Ca2MgSe3 (space group Cc)
functional: r²SCANh
remark: doubtful: it includes the strain energy of another functional's geometry
mixing enthalpy with respect to F-43m MgSe and F-43m CaSe: 17.02 meV atom⁻¹

TaMo (space group Imma)
functional: optB88-vdW
remark: doubtful: it includes the strain energy of another functional's geometry
ΔEf: -0.18 eV per atom

ZnAl2O4 (space group Imma)
functional: PBEsol
remark: without LO-TO splitting
maximum zone-center phonon frequency (no LO-TO splitting): 738 cm⁻¹
observed: ZnAl2O4 (Fd-3m): highest zone-centre phonon = 758 cm⁻¹ (single crystal, Raman)

CsH2I (space group Pmmn)
functional: rVV10
lowest zone-center optical phonon frequency (negative if imaginary): -185.5 cm⁻¹

Zr3Ta6BC2 (space group C2/m)
functional: PET-MAD-S 1.6 (machine-learned potential)
maximum phonon frequency at Γ (simulation cell): 732.2 cm⁻¹
mixing enthalpy with respect to Cmmm ZrTa2C and Cmmm ZrTa2B: -3.958 meV atom⁻¹

Sr2AgAu4Sb3 (space group P-4m2), same cell size and shape as Ba2AgAu4Sb3
functional: PET-MAD-S 1.6 (machine-learned potential)
lowest zone-center optical phonon frequency (negative if imaginary): -26.82 cm⁻¹

HfPdAgIn (space group F-43m)
functional: sX-LDA
theoretical electronic band gap: 0.00 eV

Ca3Pd6Sn2Pb (space group C2/m)
functional: r2SCAN
average volume per atom: 21.3 Å^3/atom

ordered Hf0.75Ti0.25Ir (space group Imm2)
functional: PET-OMat-S (machine-learned potential)
transverse acoustic velocity vT in polycrystalline form: 1.661 km s⁻¹
Debye characteristic temperature from elastic data: 217.4 K

PSF3 (space group Pmn21), at 0.5 GPa
functional: PET-MAD-S 1.6+D3(BJ) (machine-learned potential)
remark: without LO-TO splitting
maximum zone-center phonon frequency (no LO-TO splitting): 945 cm⁻¹

Rb2MgH4 (space group I4/mmm)
functional: PBEsol
lowest zone-center optical phonon frequency (negative if imaginary): 77.77 cm⁻¹
average electronic part of the relative permittivity: 3.413
zero-frequency electronic refractive index (directional average): 1.847
signed birefringence (nε − nω): -0.047

ordered RbVBr2.5Cl0.5 (space group Amm2)
functional: WC
remark: not the ground state
highest spin magnetic moment among all atomic sites: 2.499 μB

HfW2N (space group Cmmm)
functional: PET-OMat-S (machine-learned potential)
lowest zone-center optical phonon frequency (negative if imaginary): 40.44 cm⁻¹

MoPt2-type VNi2, biaxially strained by -2.4% in the (001) plane, cell otherwise fixed
functional: HSE06
lowest zone-center optical phonon frequency (negative if imaginary): 204.0 cm⁻¹

SnTiO3 (space group P2_1/m), biaxial ε∥ = -2.4%, (010) plane
functional: r²SCAN+rVV10
lowest zone-center optical phonon frequency (negative if imaginary): 44.84 cm⁻¹

ordered Ti0.5Zr1.5NbN3 (space group P-6m2)
functional: PBEsol
average volume per atom: 10.9 Å^3/atom

YPd6Sb (space group P4/mmm)
functional: optPBE-vdW
density of states within about 0.2 eV of the Fermi energy: 0.448 states/eV per atom

HfTiTaSn (space group P4mm)
functional: LDA
remark: doubtful: it includes the strain energy of another functional's geometry
ΔEf: -0.25 eV per atom

gallium (space group Cmcm)
functional: r²SCAN+SOC
density of states within about 0.2 eV of the Fermi energy: 0.321 states/eV per atom
mean Fermi velocity ⟨vF⟩: 14.85 10⁵ m/s

TiSi3C4 (space group Amm2), +2.25% uniaxial strain parallel to [010]
functional: r2SCAN
unit cell dimension a: 3.132 Å
lattice parameter b: 6.457 Å
unit-cell parameter c: 8.817 Å
ρ: 3.355 g/cc
average nearest-neighbor distance: 1.912 Å
shortest bond length from Si to its first coordination sphere: 1.895 Å

Pt2Si (space group I4/mmm), +2% uniaxial strain along [001], other dimensions held
functional: r2SCAN
density of states within about 0.2 eV of the Fermi energy: 0.232 states/eV per atom
mean Fermi velocity ⟨vF⟩: 11.47 10⁵ m/s
polarization-averaged intraband plasma energy: 7.383 eV
Drude plasma frequency for light polarized in the basal plane: 6.206 eV
ħω_p,c: 9.301 eV
direction-averaged ρλ: 11.11 10⁻¹⁶ Ω m²

Ga3NAs2 (space group P3m1), biaxially strained by +2.4% in the (10-10) plane, cell otherwise fixed
functional: r2SCAN
density of states within about 0.2 eV of the Fermi energy: 0.086 states/eV per atom
ΔE vs. the undeformed cell: 13.03 meV atom⁻¹
⟨σ∥⟩ (tension positive): 4.355 GPa

WVC2 (space group P-6)
functional: PET-OMat-S (machine-learned potential)
average volume per atom: 10.7 Å^3/atom

ordered In0.5Ga0.5As0.25P0.75 (space group Pmm2)
functional: r2SCAN
ρ: 4.737 g/cc
average nearest-neighbor distance: 2.441 Å
unit cell dimension a: 4.033 Å
lattice parameter b: 4.046 Å
unit-cell parameter c: 11.54 Å
mean distance between the phosphorus site and the 4 closest atoms: 2.469 Å